First-principles data

With vdW-DF-cx, we obtain for hexagonal pentatitanium trisilicide a lattice constant a of 7.424 Å and a lattice constant c of 5.079 Å. Measurements on it find a = 7.452, c = 5.142 Å. Calculations on CeCo3B2 (P6/mmm) with optB86b-vdW yield a volume of 11 Å³ per atom. Measurements on CeCo3B2 (P6/mmm) find a volume of 11.23 Å³/atom (diffraction). With r2SCAN+D3, we obtain for LiSrBO₃ (P2₁/c) a volume of 11 Å³ per atom. In experiments on LiSrBO3 (P21/c), the volume is 11.64 Å³/atom (diffraction). Calculations on zinc-blende gallium nitride (F4̄3m) with DFT (r2SCAN) yield a highest phonon at Γ with LO-TO splitting of 734 cm⁻¹ and a LO phonon at Γ of 734 cm⁻¹. In experiments on it, the zone-centre LO phonon is 743 cm⁻¹ (3C, zero-pressure value of linear fit, Raman under pressure). With rev-vdW-DF2, we obtain for Tl2SeO4 (Pnma) an energy of formation of -0.9 eV per atom. In experiments on it, the formation enthalpy is -0.935 eV/atom (298 K). With r2SCAN+D4, we obtain for CeNiC₂ (Amm2) a bulk modulus of 143 GPa. Calculations on brownmillerite Sr₂Co₂O₅ (Ima2) with r2SCAN+rVV10 yield a bulk modulus of 114 GPa. With LAK, we obtain for GdScO3 (Pnma) (on the r2SCAN structure) a theoretical band gap of 5.0 eV.